revPBE run on cubic Ag₃Ge (Pm3̄m) finished: density of states within about 0.2 eV of the Fermi level = 0.337 states/eV per atom, mean Fermi velocity = 10.05 10⁵ m/s
GFN1-xTB (tight binding) run on hexagonal AlB₅As₆ (P6̄2m) (remark: doubtful: it relaxed to a cell whose proportions differ from the given one's by over 8%) finished: mean electron mass = 0.14 m_e
PBEsol run on trigonal PbSiGe₂ (P3m1) finished: density of states at the Fermi level = 0.148 states/eV per atom, mean Fermi velocity = 3.883 10⁵ m/s
PBE run on willemite-II silicon nitride, at 20 GPa (remark: without LO-TO splitting) finished: top optical phonon = 989 cm-1; vs experiment: Si3N4 (beta, P63/m) at ambient pressure: highest zone-centre phonon = 1045 cm⁻¹ (ceramic, 300 K, micro-Raman)
PBE run on hexagonal NbTaN₂ (P6̄m2) finished: lowest optical phonon at the zone centre (negative if imaginary) = 176.3 cm⁻¹
PBE run on omeiite (OsAs₂) finished: density = 10.80 g/cm³, mean distance to the nearest neighbour = 2.468 Å, lattice constant a = 5.477 Å, lattice constant b = 6.255 Å, lattice constant c = 3.051 Å, mean distance from the Os site to its 6 nearest neighbours = 2.494 Å; vs experiment: density = 11.21 g/cm³ (omeiite), a = 5.412, b = 6.19, c = 3.013 Å (on the paper's own axes)
SCAN run on gallium(III) nitride (GaN), -1.5% biaxial strain in the (11-20) plane finished: volume = 11.2 Å³/atom; vs experiment: unstrained GaN (P63mc): volume = 11.52 Å³/atom (diffraction)
HSE06@PBE run on tetragonal CaBaF₄ (P4/mmm), +1% biaxial strain in the (001) plane finished: theoretical smallest direct gap = 8.574 eV
r2SCAN run on HfZr3O8 (Pmm2), +2.4% biaxial strain in the (100) plane (remark: doubtful) finished: hole mass (harmonic mean over directions) = 1.323 m_e
r2SCAN+D3(BJ) run on trigonal Sb₈Se₃Te (P3m1) finished: density = 6.430 g/cm³, mean distance to the nearest neighbour = 2.896 Å, lattice constant a = 4.145 Å, lattice constant c = 23.24 Å, mean distance from the Sb site to its 6 nearest neighbours = 3.072 Å
LDA run on hexagonal HfWS₂Se₂ (P6̄m2) finished: volume = 20.0 Å³/atom
PBEsol run on 4H-copper (P6₃/mmc) finished: volume = 11.5 Å³/atom; vs experiment: Cu (Fm-3m): volume = 11.79 Å³/atom (293 K, diffraction)
PBE run on VSeTe, isolated sheet, +0.5% biaxial strain in its plane finished: mean distance to the nearest neighbour = 2.578 Å, height between the outermost atoms = 3.519 Å, shortest distance from V to its first shell of neighbours = 2.507 Å, longest distance from V to its first shell of neighbours = 2.723 Å
PBEsol run on CsMgF3 (Pm-3m) finished: density = 4.884 g/cm³, mean distance to the nearest neighbour = 2.261 Å, lattice constant a = 4.176 Å, mean distance from the Mg site to its 6 nearest neighbours = 2.088 Å
PBEsol run on CsCl-type GaRu finished: density of states within about 0.2 eV of the Fermi level = 0.890 states/eV per atom, mean Fermi velocity = 4.819 10⁵ m/s, shear modulus (Hill average) = 103.0 GPa, Young's modulus (Hill average) = 268.7 GPa, elastic constant C11 = 330.9 GPa, elastic constant C12 = 176.8 GPa
r2SCAN run on monoclinic PdPt₂TiSi₄ (Pm) finished: density of states within about 0.2 eV of the Fermi level = 0.512 states/eV per atom